Cs2ThMo3O12 (Pnnm): theory against experiment

Volume: calculated: r²SCAN 19.4 Å³/atom | lab: 19.08 Å³/atom (293 K, diffraction)
Density: calculated: r²SCAN 4.65 g/cm³ | lab: 4.727 g/cm³ (single crystal, X-ray density, X-ray structure determination)